Li4TiCuP3 [Imm2] by HSE06 => theoretical band gap E_g 1.55 eV
Zr7Sn [P4/mmm] by LDA => theoretical band gap E_g 0.00 eV
Ba2GaSbO6 [Fm-3m] by DD-r2SCANH with spin-orbit coupling => theoretical band gap E_g 3.06 eV
Tl2(C3H6)(B12H12) [R3] by DD-r2SCANH with spin-orbit coupling => theoretical band gap E_g 6.05 eV
KPo [P63/mmc] by PBE => theoretical band gap E_g 0.00 eV
KZnP [P63/mmc] by HSE06 => theoretical band gap E_g 1.67 eV
Sc3AlO [P63/mmc] by r2SCAN+rVV10 => theoretical band gap E_g 0.00 eV
double perovskite Cs2NaSbCl6 [Fm-3m] by r2SCAN => theoretical band gap E_g 3.39 eV
Ca3SbN [P63/mmc] by HSE06 => theoretical band gap E_g 1.23 eV
Mn3GeS4 [Pm-3m] by r2SCAN => theoretical band gap E_g 0.37 eV
BeSiP2 [I-42d] by HSE06 => theoretical band gap E_g 1.87 eV
beta-Sb2O3 by HSE06 => theoretical band gap E_g 3.19 eV [observed: band gap 3.32 eV (powder, UV-Vis diffuse reflectance)]
LiI·H2O [Pmma] by r2SCAN+rVV10 => theoretical band gap E_g 4.23 eV
AuSe2Cl [Cmcm] by HSE06 => theoretical band gap E_g 0.00 eV
2H-LiNbSe2 by HSE06 with spin-orbit coupling => theoretical band gap E_g 1.00 eV
CsTi2O3F3 [F-43m] by HSE06 => theoretical band gap E_g 5.42 eV
Zr2NiP2 [P63/mmc] by r2SCAN => theoretical band gap E_g 0.00 eV
CaCoPt2Si2 [Cmmm] by r2SCAN => theoretical band gap E_g 0.00 eV
MoTc3Al2B4 [Amm2] by HSE06 => theoretical band gap E_g 0.00 eV
Tl3CS3Cl [R3m] by HSE06 => theoretical band gap E_g 1.17 eV
ordered CsBr1.5Cl1.5 [R3m] by an optimally tuned hybrid with spin-orbit coupling => theoretical band gap E_g 4.92 eV
K2TiS3 [C2/c] by GW (G0W0@r2SCAN) => theoretical band gap E_g 2.60 eV
CuIn2Se3I [P1] by DD-r2SCANH with spin-orbit coupling => theoretical band gap E_g 1.60 eV
Li2CaSiO4 [I-42m] by HSE06 => theoretical band gap E_g 7.23 eV